Crystal  Space group  System  Method  Remark  Result  experimental value
boron oxyfluoride (BOF)  Pmn21, #31  (010) face  r2SCAN+D4  -  ionization potential 10.75 eV  -
ordered W0.25Mo1.75N3  C2, #5  -  r²SCAN  -  net magnetic moment 0.00 μB per atom  -
SmOs2B2  Fddd  -  r²SCAN  -  volume 14.9 Å³ per atom  -
Be-doped (10^19.05 cm⁻³) GaAs alloyed with 40% GaP and grown at 850 °C with an anion share of 0.4  -  -  Ours   (r2SCAN)  -  log10 of the holes per cm³ 19.05; log10 of the solubility per cm³ 20.34; supersaturation -0.614 eV  -
cubic-phase BN containing 10^18.2 Be atoms/cm³ after growth in 10^0 bar of hydrogen at 1400 °C (anion share 1)  -  -  VASP (PBEsol with hybrid band edges)  hydrogen from H2 or its compound with the anion, whichever gives it the lower chemical potential  acceptor level 0.378 eV  -
In5Pd3  R-3m, #166  -  r²SCAN  -  net magnetic moment 0.00 μB per atom  -
(010) BeIr surface  Cmcm, #63  -  GGA-PBE  -  work function 5.00 eV  -
O6Sb2W  P21/c, #14  -  r²SCAN  -  volume 14.1 Å³ per atom  O6Sb2W (P-1): volume 14.04 Å³/atom (295 K, diffraction)
CuO4Sr2  I4/mmm, #139  -  r²SCAN  -  density 5.54 g/cm³; energy above competing phases 33 meV/atom; cohesive energy 4.71 eV/atom  -
Hf2CS2  R-3m  -  r²SCAN  -  volume 18.1 Å³ per atom  -
Ag on Pd(100), at 300 K and 1 ML/s  -  -  VASP (PBE)  -  terrace barrier 0.474 eV; descent barrier 0.469 eV; log10 of the islands per cm² 12.80; seed left bare at 1 ML 19.4 %; atoms swapped into the seed 0.0 %  -
Ba3MgTe2S3  P63/mcm  (10-10) surface  r2SCAN+rVV10  -  surface energy 0.38 J/m²  -